DFT results

PET-OMat-S+D3(BJ) (machine-learned potential) run on triclinic C6H16CoN10O8 (space group P-1, triclinic), biaxially strained by +2.4% in the (001) plane finished: mean atomic volume = 9.0 Å³ per atom; vs lab value: unstrained C6H16CoN10O8 (P-1): volume 8.76 Å³/atom (193 K, diffraction)
DFT-r2SCAN run on cubic SbTa (space group P213, cubic), in the unit cell of ScSb finished: N(E) within ~0.2 eV of EF = 1.018 states/eV per atom
DFT-PBEsol run on AgSc2AsSe2 (space group I-4m2) finished: formation energy = -0.89 eV atom⁻¹
DFT (LDA) run on orthorhombic As2S2Se (space group Immm, orthorhombic) finished: formation energy = -0.12 eV atom⁻¹
optB88-vdW run on CsTl2TaSe4 (space group I-42m) finished: formation energy = -0.93 eV atom⁻¹
DFT-PBEsol run on tetragonal C3Hf3N2Nb2 (space group I4/mmm, tetragonal) finished: lowest optical-branch frequency at the BZ center (negative for an imaginary mode) = 98.17 cm^-1
DFT-HSE06 run on monoclinic H8HfSr2 (space group C2/m, monoclinic) finished: calculated Eg = 0.00 eV
rev-vdW-DF2 run on trigonal CGe3Sn4 (space group P3m1, trigonal), sheared by +3.6% between the [0001] and [1-100] axes finished: N(E) within ~0.2 eV of EF = 0.256 states/eV per atom
evGW0@r2SCAN run on 2H-SeZn, uniaxial [1-100] strain of -2.25% finished: calculated smallest direct gap = 2.679 eV; vs lab value: unstrained SeZn (wurtzite, P63mc): band gap 2.8 eV
PET-OMAD-S (machine-learned potential) run on rhombohedral CGeSi8 (space group R3m, rhombohedral) (remark: without LO-TO splitting) finished: ω_max(Γ) = 731 cm^-1
DFT (LDA) run on Cl2Mg, two-dimensional structure, both in-plane lattice constants changed by +0.5% finished: lowest optical-branch frequency at the BZ center (negative for an imaginary mode) = 159.9 cm^-1
revTPSS run on trigonal BiO6PSr (space group P312, trigonal) finished: electron effective mass = 0.46 m₀
DFT-PBEsol run on tetragonal MgS3Se2Zn4 (space group I-4m2, tetragonal), in the unit cell of CdZn4S3Se2 finished: hole conductivity effective mass (directional harmonic mean) = 0.369 m₀, shear modulus (VRH average) = 27.23 GPa, VRH-averaged elastic modulus E = 71.48 GPa, elastic stiffness c11 = 110.1 GPa, elastic stiffness c12 = 28.06 GPa
AM05 run on Cs2PF6 (space group Fm-3m) (remark: doubtful: the average over energy may be far from the value at the Fermi level itself, and can even change the other way) finished: N(E) within ~0.2 eV of EF = 0.477 states/eV per atom
MACE-MPA-0 (machine-learned potential) run on tetragonal IO4Sb2Yb (space group P4/mmm, tetragonal) finished: elastic stiffness c44 = 5.70 GPa, νH = 0.359, polycrystalline longitudinal sound velocity = 3.391 km s⁻¹, shear sound speed (polycrystalline) = 1.590 km s⁻¹, Debye temperature derived from elastic moduli = 205.4 K
DFT-r2SCAN run on monoclinic AgCo3NbNi (space group Cm, monoclinic), Cm atomic arrangement with 33% mixed pairs (remark: doubtful) finished: configurational energy (R3m ordering taken as zero) = 6.123 meV/atom